PET-MAD-S 1.6 (machine-learned potential) predicts that C49 TiSi2 (No. 63) has a volume per atom of 14.1 Å3/atom. Experiment gives TiSi2 (Fddd) a volume of 14.14 Å³/atom (diffraction).
PET-OMat-S+D3(BJ) (machine-learned potential) predicts that wurtzite InSb (No. 186) has a volume per atom of 35.1 Å3/atom. Experimentally, InSb (F-43m) has a volume of 33.98 Å³/atom (diffraction).